Calculated properties

HSE06 hybrid DFT predicts that SnTaV<sub>2</sub> (space group Cmcm) (-2.25% biaxial strain in the (001) plane) (remark: without LO-TO splitting) has a top optical phonon of 314 cm-1.
HSE06 hybrid DFT gives MnTa<sub>2</sub>V<sub>3</sub> (space group R-3m) (remark: without LO-TO splitting) a top optical phonon of 429 cm-1.
r2SCAN meta-GGA gives MgZrCo (space group Cmcm) (at 9 GPa) (remark: without LO-TO splitting) a top optical phonon of 325 cm-1.
DFT (PBEsol) gives A7 Sb (+3% biaxial strain in the (10-10) plane, other dimensions held) (remark: without LO-TO splitting) a top optical phonon of 142 cm-1. Measurements on unstrained Sb (R-3m) find a highest zone-centre phonon of 155.8 cm⁻¹ (single crystal, 7 K, femtosecond pump-probe reflectivity).
DFT (PBEsol) predicts that Al<sub>5</sub>As<sub>5</sub>InP (space group Pmm2) (remark: without LO-TO splitting) has a top optical phonon of 406 cm-1.
r2SCAN meta-GGA predicts that AgHgLiSiTe<sub>4</sub> (space group I-4) (remark: without LO-TO splitting) has a top optical phonon of 360 cm-1.
r2SCAN meta-GGA predicts that BiO<sub>2</sub>Sc<sub>2</sub> (space group I4/mmm) (remark: without LO-TO splitting) has a top optical phonon of 591 cm-1.
DFT (PBEsol) gives CdHg2Zn2S5 (space group R3m) (remark: without LO-TO splitting) a top optical phonon of 329 cm-1.
DFT (PBEsol) predicts that HfPd6Zn (space group P4/mmm) (remark: without LO-TO splitting) has a top optical phonon of 216 cm-1.
r²SCAN+D3(BJ) predicts that BrS (space group Aea2) (at 6 GPa) (remark: without LO-TO splitting) has a top optical phonon of 555 cm-1.
r2SCAN meta-GGA gives K<sub>6</sub>O<sub>2</sub>Te (space group P-31m) (on the lattice of K6O2Se) (remark: without LO-TO splitting) a top optical phonon of 328 cm-1.
DFT (PBEsol) predicts that As<sub>4</sub>BeCdSi<sub>2</sub> (space group I-4) (-2.25% uniaxial strain along [001]) (remark: without LO-TO splitting) has a top optical phonon of 476 cm-1.